First-principles data

PBEsol gives tetragonal ThAsSe in P4/nmm an average volume per atom of 23.4 Å³/atom.
PBE0 predicts that monoclinic La2SiO5 has an average volume per atom of 14.7 Å³/atom.
r2SCAN gives trigonal In2Ga4O9 in P-3c1 an average volume per atom of 10.7 Å³/atom.
r2SCAN+rVV10 gives orthorhombic NaErTi2O6 in Pmc2_1 an average volume per atom of 10.8 Å³/atom.
r2SCAN gives triclinic Na3LiWO5 in P-1 an average volume per atom of 11.3 Å³/atom.
r2SCAN predicts that hexagonal BaCuGe in P-6m2 has an average volume per atom of 26.0 Å³/atom.
r2SCAN predicts that rhombohedral Y2ZnAl3 in R-3m has an average volume per atom of 19.8 Å³/atom.
r2SCAN gives orthorhombic HoCoSi2 in Cmcm an average volume per atom of 15.8 Å³/atom. In the lab, HoCoSi2 (Cmcm) shows a volume of 15.36 Å³/atom (diffraction).
vdW-DF3-opt2 predicts that Sb3Te2 in P-3m1 has an average volume per atom of 32.0 Å³/atom.
r2SCAN predicts that monoclinic Hf2PtCu in P2_1/m has an average volume per atom of 17.8 Å³/atom.
r2SCAN predicts that tetragonal In8Se in I4/mmm has an average volume per atom of 26.5 Å³/atom.
r2SCAN gives tetragonal La2Zr2O5S2 in I4/mmm an average volume per atom of 18.0 Å³/atom.
r2SCAN+rVV10 gives tetragonal CuHg2GaS4 in I-42m an average volume per atom of 21.7 Å³/atom.
r2SCAN predicts that rhombohedral Sr6Nb7O21 in R-3 has an average volume per atom of 13.3 Å³/atom.
r2SCAN+rVV10 predicts that monoclinic Sb4As3S in Pm has an average volume per atom of 25.3 Å³/atom.
r2SCAN predicts that rhombohedral BiZnO3 in R3 has an average volume per atom of 12.7 Å³/atom.